Simulation summary

löllingite (FeAs2) by r2SCAN -> calculated band gap E_g 0.51 eV [observed: band gap = 0.2 eV (marcasite/loellingite type, 300 to 550 K, thermal gap, from slope Eg/2kT, resistivity vs temperature)]
K2BaO2 [P4_2/nmc, #137] by HSE06 -> calculated band gap E_g 3.14 eV
KLi2BP2 [I4/mmm] by PBE -> calculated band gap E_g 1.61 eV
La3Ti4O12 [Im-3, #204] by PBE -> calculated band gap E_g 0.00 eV
D019 Ni3Al by r2SCAN -> calculated band gap E_g 0.00 eV [observed: Ni3Al (Cu3Au type, Pm-3m): band gap = 0 eV (a metal, no gap)]
NbWO3Br5 [P1] by vdW-DF3-opt2 -> calculated band gap E_g 1.11 eV
KClO4 [I-42m, #121] by PBE -> calculated band gap E_g 5.47 eV [observed: KClO4 (Pnma): band gap = 6.0 eV (approximate value)]
KMnCl3 [P6_3/mmc, #194] by r2SCAN+U+rVV10 -> calculated band gap E_g 4.36 eV
K2Ag2SiTe4 [P2/c] by HSE06 -> calculated band gap E_g 1.91 eV
CsRbSn2I6 [Imm2, #44] by HSEsol -> calculated band gap E_g 1.09 eV [observed: Cs0.5Rb0.5SnI3 (alloy, Pnma): band gap = 1.5 eV (film, photoluminescence peak)]
RbAs [P3_121, #152] by HSEsol -> calculated band gap E_g 1.75 eV
Na2LiAlF6 [P2_1/c, #14] by HSE06 -> calculated band gap E_g 9.93 eV
MnPtZn2 [Fm-3m, #225] by PBE -> calculated band gap E_g 0.00 eV
Ca2GeSiN4 [Cm, #8] by r2SCANh -> calculated band gap E_g 3.12 eV
WTcCl7 [C2/m, #12] by r2SCAN+U+rVV10 -> calculated band gap E_g 1.66 eV
FeSbO3 [Pcca, #54] by r2SCAN -> calculated band gap E_g 1.93 eV
half-Heusler LiGaSi by HSE06 -> calculated band gap E_g 0.52 eV
KIOF4 [Cm, #8] by HSE06 -> calculated band gap E_g 6.84 eV
KNaAu2S4 [P4/mnc, #128] by HSE06 -> calculated band gap E_g 1.84 eV
Cu2MgGeSe4 [Pmn2_1, #31] by HSE06 -> calculated band gap E_g 1.33 eV
NaAsSeS [Pm, #6] by rev-vdW-DF2 -> calculated band gap E_g 0.42 eV
NaNiO2 [C2/c, #15] by r2SCAN+U -> calculated band gap E_g 0.11 eV
Ba2AuP [R-3m, #166] by HSE06 -> calculated band gap E_g 1.19 eV
K2PtH4 [I4/mmm, #139] by HSE06 -> calculated band gap E_g 3.74 eV